formula & symmetry & case & experiment & method & calculated VBM–CBM gap [eV] \\
\hline
Ba4As2Se & Fd-3m & - & - & SCAN0 & 2.37 \\
CaPdAgSi$_{2}$ & I-4m2 & (1 0 0) facet, 8.4 Å film & - & r2SCAN meta-GGA & 0.00 \\
rock salt thorium monocarbide & - & (0 0 1) facet, 13.2 Å film & bulk ThC (Fm-3m): band gap 0 eV (a metal, no gap) & rMS-RPBEl & 0.00 \\
BaCu$_{2}$GaS$_{4}$ & I-42m & - & - & HSE06 hybrid DFT & 0.00 \\
Ca$_{3}$SnSe$_{4}$ & P4/mmm & (1 1 0) facet, 14.7 Å film & - & HSE03 & 1.00 \\
Zr2S3Se & C2/m & - & - & HSE03 & 1.21 \\
ZnIn2S4 & P63mc & - & band gap 2.4 eV (hexagonal, powder, UV-vis diffuse reflectance) & HSEsol & 1.09 \\
Ir$_{3}$Rh & P6$_{3}$/mmc & (0001) facet, 4.4 Å film & - & HSE06 hybrid DFT & 0.00 \\